Calculated properties

Calculations on Co₃Ga (space group P6₃/mmc, hexagonal) with r²SCAN+DMFT at 600 K with a fixed double counting, paramagnetic, with an assumed rate for phonons (remark: with mostly assumed scattering) yield a dc resistivity ρ at T = 600 K (DMFT) of 64.7 μΩ-cm.
Calculations on Cd₃In₂S₆ (space group Cm, monoclinic) (carriers: holes) with full matrix elements in PBEsol, on HSE06's bands yield a hole mobility calculated with full matrix elements of 12 cm²/Vs.
Calculations on the monoclinic N₂O₄(100) surface with r²SCAN+rVV10 yield a surface formation energy of 0.1 J/m².
Calculations on B27 FeB with r²SCAN, from the Fermi surface yield a mean free-carrier plasma frequency ω_pl of 3.17 eV.
With r²SCAN, of the electrons alone, at long wavelengths, we obtain for AlTa₂O₆ (space group Cmmm, orthorhombic) an optical index n of 2.889 and a birefringence δ of 0.785.
As measured, La3Pt4 (R-3) has a band gap of 0 eV (a metal, no gap). With r²SCAN+D4, we obtain for La3Pt4 (space group R-3) a calculated band gap of 0.0 eV.
With r²SCAN+U, we obtain for LiMo₂O₄ (space group Imma, orthorhombic) a mean atomic volume of 12 Å^3/atom.
With DFT (r2SCAN), we obtain for Ac3PbC (space group Pm-3m) a magnetic moment of 0.0 μ_B/atom.
With r²SCAN+rVV10, we obtain for the (210) surface of Li2HgBi (space group Fm-3m) a WF of 3.8 eV.
Experimentally, InSb (F-43m) has a volume of 34.12 Å³/atom (diffraction). Calculations on InSb-I with DFT (r2SCAN) yield a mean atomic volume of 35 Å^3/atom.
Calculations on CaTi2O5 (space group Cmcm) with TASK yield a calculated TASK lowest direct band gap minus fundamental band gap of 0.05 eV.
Calculations on ScGeO (space group P4/nmm, tetragonal) with DFT (r2SCAN) yield an elastic shear modulus of 51 GPa and a Young's modulus of 132 GPa.
Calculations on Ag2HgSiTe4 (space group I-4) with r²SCAN+rVV10 yield an elastic shear modulus of 14 GPa and a Young's modulus of 38 GPa.
With r²SCAN+rVV10, we obtain for Na4SnO3 (space group Cc) an E_form of -1.6 eV per atom.
Calculations on ordered Mg₀.₂₅Cd₀.₇₅Se (space group P4̄3m, cubic) with Boltzmann equation in the hybrid HSE06 yield a fractional contribution of the wave-like channel to κ_ph at T = 300 K (BTE, HSE06 force constants) of 2.00 %, a ratio of maximum to minimum directional lattice thermal conductivity at 300 K from the Boltzmann transport equation with HSE06 of 1.00, a HSE06-BTE phonon thermal conductivity at 300 K, minimised over all directions of 6.32 W m⁻¹ K⁻¹, a HSE06 mean relative line width of the phonon modes at 300 K from the Peierls-Boltzmann equation of 1.50 % and a HSE06 lattice thermal conductivity κ_lat at 300 K, averaged over x, y and z of 6.32 W m⁻¹ K⁻¹.
Calculations on YTiB₄ (space group P6/mmm, hexagonal) with DFT (r2SCAN) yield an E_form of -0.8 eV per atom.
Calculations on GaS2 (space group P-1) (temperature: 300, bands: hse06, doping: 19) with Boltzmann transport at a constant relaxation time (r²SCAN's bands fitted to HSE06's, with spin-orbit coupling) yield a thermopower at 300 K for 10¹⁹ cm⁻³ hole doping within the constant scattering time approximation of 497 uV/K, a hole inertial (conductivity) effective mass at 300 K for p = 10¹⁹ cm⁻³ of 3.43 mₑ, a hole Fermi-surface complexity factor (carrier density 10¹⁹ cm⁻³, T = 300 K) of 1.7, a power factor S²σ at optimal hole doping at 300 K for a relaxation time of 10 fs of 10.7 μW/(cm K²), a best-axis power factor S²σ at optimal hole doping at 300 K for a relaxation time of 10 fs of 23.1 μW/(cm K²) and a p-type PF_best/PF_worst at 300 K and the optimal doping for the best axis of 49.5.
Calculations on ordered Mg₀.₂₅Cd₀.₂₅Zn₀.₅S (space group I4̄2m, tetragonal) with DFT (r2SCAN) yield a κ_L along a at 300 K (BTE, r2SCAN) of 11.44 W m⁻¹ K⁻¹, a lattice thermal cond. κ_latt ∥ b (T = 300 K, r2SCAN, Boltzmann eq.) of 11.44 W m⁻¹ K⁻¹, a κ_L,c(300 K) from DFT (r2SCAN) + phonon BTE of 10.19 W m⁻¹ K⁻¹, a thermal-conductivity-weighted median phonon mean free path at 300 K from r2SCAN BTE calculations of 210.7 nm, a κ_L (avg., isotopically pure, 300 K, r2SCAN-BTE) of 11.43 W m⁻¹ K⁻¹ and a Γ_4ph/Γ_total of heat-carrying phonons at 300 K (r2SCAN, BTE) of 12.9 %.
With DFT (r2SCAN), we obtain for the SrNb₂Sb₂O₉(105) surface (space group I4/mmm, tetragonal) (alternate slab termination) (remark: perhaps lowered by a distortion) a surface formation energy of 0.7 J/m².
With DFT (r2SCAN), we obtain for Hf₅Ge₄ (space group P2₁/c, monoclinic) a magnetic moment of 0.0 μ_B/atom.
When CaGa2S4 (orthorhombic, Fddd) is measured, the band gap is 4.2 eV. Calculations on CaGa₂S₄ (space group Cccm, orthorhombic) with hybrid DFT (HSE06) yield a calculated minimum vertical gap between the valence and conduction bands of 3.93 eV.
Calculations on the K₂RuCl₆(111̄) surface (space group C2/m, monoclinic) with DFT (r2SCAN) yield an IP of 6.0 eV.
With rev-vdW-DF2, we obtain for Sc2C (space group P-3m1) a mean atomic volume of 18 Å^3/atom.
Calculations on orthorhombic ZnSnN₂ (space group Pna2₁, orthorhombic) with hybrid DFT (HSE06) yield a lattice thermal conductivity along the a axis at 300 K from the Boltzmann transport equation with HSE06 of 45.73 W m⁻¹ K⁻¹, a HSE06-BTE κ_l ∥ b at 300 K of 44.31 W m⁻¹ K⁻¹, a c-axis lattice thermal conductivity at 300 K from the Boltzmann transport equation with HSE06 of 47.87 W m⁻¹ K⁻¹, a phonon mean free path at 50% cumulative lattice thermal conductivity at 300 K (BTE, HSE06) of 263.5 nm, an average lattice thermal conductivity without isotope scattering at 300 K from the Boltzmann transport equation using HSE06 of 52.95 W m⁻¹ K⁻¹ and a τ_4ph⁻¹/τ_tot⁻¹ for heat-carrying phonons at T = 300 K (HSE06, Boltzmann equation) of 4.8 %.